Simulation summary

Crystal; Symmetry; Case; Method; Remark; Result; experiment
monoclinic Pt2Tl4S2TeSe; Cm; -; r2SCAN meta-GGA; -; volume 26.9 Å³ per atom; -
hexagonal GaY2Sc3N6; P-6m2; -; OFR2; -; formation energy -1.61 eV per atom; -
monoclinic CoTe5; P2/m; at 2 GPa; GGA-PBEsol; -; "lattice constant a 3.829 Å; lattice constant b 5.834 Å; lattice constant c 7.281 Å; density 7.338 g/cm³; mean distance to the nearest neighbour 2.737 Å; shortest distance from Te to its first shell of neighbours 2.512 Å"; -
orthorhombic Cu2SrBaSb2; Imm2; -; GGA-PBEsol; -; formation energy -0.70 eV per atom; -
AuAlSe2; R-3m; -; optB88-vdW; -; computed band gap 1.01 eV; -
BaSi2; P4332; +2% biaxial strain in the (111) plane, other dimensions held; r2SCAN meta-GGA; -; computed smallest direct gap 0.197 eV; BaSi2 (Pnma): smallest direct gap 1.39 eV (film, 500 nm, 295 K, direct absorption edge from photocurrent spectrum)
monoclinic AuNa4IBrCl; P2/m; -0.8% uniaxial strain along [001]; PBE0; -; computed band gap 3.53 eV; -
monoclinic La6P4SeS; C2/m; -; GGA-PBEsol; -; volume 26.5 Å³ per atom; -
rhombohedral Sn3S3Se2Te; R3; -; SCAN+rVV10; -; formation energy -0.34 eV per atom; -
trigonal Zn2MgO3; P3m1; +4.5% biaxial strain in the (0001) plane, other dimensions held; CAM-B3LYP; -; computed band gap 5.81 eV; Zn2MgO3 (alloy, P63mc): band gap 3.99 eV (film, optical transmission)
Sc2MnAgC; P4/mmm; +1.5% uniaxial strain along [001]; HSE06 hybrid DFT; -; volume 16.8 Å³ per atom; -
Ru4NiRh3P4; P-43m; -; GGA-PBEsol; -; computed band gap 0.00 eV; -
Al2SnS; I-42d; -; GGA-PBEsol; doubtful; static dielectric constant 17.2; -
orthorhombic RhV; Cmmm; +1.5% biaxial strain in the (100) plane; GGA-PBEsol; -; lowest optical phonon at the zone centre (negative if imaginary) 137.4 cm⁻¹; -
Al3NPAs; Imm2; -; PET-MAD-S 1.6 (machine-learned potential); -; "lowest optical phonon at the zone centre (negative if imaginary) 115.3 cm⁻¹; mean lattice thermal conductivity at 300 K 26.13 W/(m K); mean lattice thermal conductivity at 300 K with a single isotope of each element 26.13 W/(m K)"; -
trigonal AlCo2Ge2; P-3m1; -; HSE06 hybrid DFT; -; "elastic constant C33 404.7 GPa; elastic constant C44 62.90 GPa; Poisson's ratio (Hill average) 0.290; longitudinal speed of sound in a polycrystal 5.918 km/s; transverse speed of sound in a polycrystal 3.216 km/s; elastic Debye temperature 454.2 K"; -
monoclinic ThAg2K2S4; C2/m; -; HSE06 hybrid DFT; doubtful: it includes the strain energy of another functional's geometry; formation energy -1.32 eV per atom; -
tetragonal AlRu3Mo4; P4/mmm; on the lattice of Ta4Ru3Al; DFT-LDA; -; computed band gap 0.00 eV; -
cubic Pt3Ta; Pm-3m; -; LDA (VWN); -; "density of states within about 0.2 eV of the Fermi level 1.298 states/eV per atom; mean Fermi velocity 2.517 10⁵ m/s"; -
rock-salt CdS; Fm-3m; -1% biaxial strain in the (110) plane; DFT-LDA; -; computed band gap 0.00 eV; unstrained CdS (P63mc): band gap 2.42 eV
InS; Pnnm; +1% biaxial strain in the (001) plane, other dimensions held; vdW-DF2; -; computed smallest direct gap 1.240 eV; unstrained InS (Pnnm): smallest direct gap 2.44 eV (single crystal, 300 K, optical measurements)
CsLiTeCl6; P312; at 4 GPa; r2SCAN meta-GGA; -; "lattice constant a 6.598 Å; lattice constant c 6.461 Å; density 3.273 g/cm³; mean distance to the nearest neighbour 2.567 Å; shortest distance from Cs to its first shell of neighbours 3.208 Å; longest distance from Cs to its first shell of neighbours 3.208 Å"; -
tetragonal CoFeCaP2; I-4m2; -; MACE-MPA-0 (machine-learned potential); -; lowest optical phonon at the zone centre (negative if imaginary) 169.1 cm⁻¹; -
trigonal Ac2Se2Te; P-3m1; -; GGA-PBEsol; -; highest zone-centre vibration of the computed cell 166.3 cm⁻¹; -
trigonal PbCs2F6; P-3m1; -; r2SCAN meta-GGA; doubtful; hole mass (harmonic mean over directions) 8.391 m_e; -
monoclinic GaPdLa; C2/m; -; r2SCAN+rVV10; -; density of states within about 0.2 eV of the Fermi level 0.615 states/eV per atom; -
orthorhombic InCu2; Cmcm; at 4 GPa; HSE06 hybrid DFT; without LO-TO splitting; highest zone-center phonon frequency 212 cm⁻¹; -
tetragonal AlIrO4; I4_1md; -; SevenNet-l3i5 (machine-learned potential); -; bulk modulus 241 GPa; -
orthorhombic MgCa2AsSb; Cmc2_1; at 2 GPa; r2SCAN+SOC; -; computed smallest direct gap 1.373 eV; -
rhombohedral Al2In3PAs4; R3m; -; GGA-PBEsol; -; computed smallest direct gap 0.425 eV; -
triclinic WScY5O12; P1; -; r2SCAN+rVV10; doubtful; mean electron effective mass 4.09 electron masses; -
Fr2AsCl5; I4mm; -0.75% biaxial strain in the (001) plane; PET-MAD-S 1.6 (machine-learned potential); -; volume 34.4 Å³ per atom; -